| crystal | symmetry | theory | theoretical E_gap [eV] | measured |
|---|---|---|---|---|
| phosphorus oxynitride (PON) | #9 | HSE06 hybrid DFT | 6.72 | - |
| K5Na2LiSi8 | P21 | r2SCAN meta-GGA | 1.77 | - |
| Ca9Pd | #164 | r2SCAN meta-GGA | 0.00 | - |
| Sc3ZrN3 | #8 | r2SCAN meta-GGA | 0.00 | - |
| Si3As4O12 | #5 | r2SCAN+rVV10 | 4.62 | - |
| ScGeTe3 | #148 | HSE06 hybrid DFT | 1.10 | - |
| CaYMgSi2 | #62 | r2SCAN meta-GGA | 0.00 | - |
| Rb3LiF4 | #167 | r2SCAN meta-GGA | 6.18 | - |
| Cs3CuSiTe3Se | Cm | an optimally tuned hybrid with spin-orbit coupling | 2.82 | - |
| Ca8Mg2NiPt | Imm2 | r2SCAN meta-GGA | 0.00 | - |
| KNaRuOsO6 | #186 | HSE06 hybrid DFT | 1.13 | - |
| LaTiSiO4N | #9 | HSE06 hybrid DFT | 3.24 | - |
| V2FeNiGe2 | #115 | HSE06 hybrid DFT | 0.65 | - |
| LiBiSe2 | #156 | HSE06 hybrid DFT | 1.86 | - |
| ZnBeSe2 | P-4m2 | G0W0 with spin-orbit coupling | 3.85 | - |
| K2Co4AsTe3 | #38 | r2SCAN meta-GGA | 0.00 | - |
| TiGeF6 | Cc | DD-r2SCANH with spin-orbit coupling | 7.11 | - |
| Cd(ClO4)2 | P-3m1 | HSE06 hybrid DFT | 5.35 | - |
| (C2H6)(CH4)(HCl)2(PBrF2) | P1 | r2SCAN+rVV10 | 5.33 | - |
| Ac3Au3Sb4 | #220 | HSE06 hybrid DFT | 0.95 | - |
| indium(III) selenide (In2Se3) | #8 | HSE06 hybrid DFT | 1.01 | In2Se3 (alpha, layered rhombohedral (3R), R3m): band gap 1.4 eV (photoluminescence) |
| BeGa2O4 | #148 | HSE06 hybrid DFT | 5.00 | - |
| YGeTe3 | #36 | HSE06 hybrid DFT | 1.27 | - |
| Li4SiSb3 | #229 | r2SCAN meta-GGA | 0.00 | - |